Calculated properties

C2H6N10O2 [No. 2], pressurized to 4.5 GPa / evGW0@r2SCAN / calculated smallest valence-to-conduction band gap at the same k-point 5.803 eV
powellite (MoCaO4), under +4.5% shear between [110] and [001] / GW (G0W0@PBE) / calculated smallest valence-to-conduction band gap at the same k-point 5.591 eV [measured: unstrained MoCaO4 (tetragonal scheelite, I41/a): band gap 3.79 eV (powder, UV-vis diffuse reflectance)]
GaIn4As4P [No. 160] / HSE06 / calculated smallest valence-to-conduction band gap at the same k-point 0.372 eV
CH4N2S [No. 14], pressurized to 4 GPa / HSE06+D3 / calculated smallest valence-to-conduction band gap at the same k-point 5.314 eV / mh* (harmonic average over directions) 1.802 m_0
UNa4O5 [No. 87], +2.25% strain applied along the [001] axis / HSE06 / calculated smallest valence-to-conduction band gap at the same k-point 4.171 eV
CsHBr2 [I4/mcm] / DD-RSH-CAM / calculated smallest valence-to-conduction band gap at the same k-point 7.442 eV
In2Ba3As2P2 [No. 8], ε_biax = -1.5% in the (001) plane / GW (G0W0@r2SCAN) / calculated smallest valence-to-conduction band gap at the same k-point 0.966 eV
Rb2TeCl4Br2 [No. 139], -1.6% strain applied along the [110] axis / r2SCAN / calculated smallest valence-to-conduction band gap at the same k-point 2.747 eV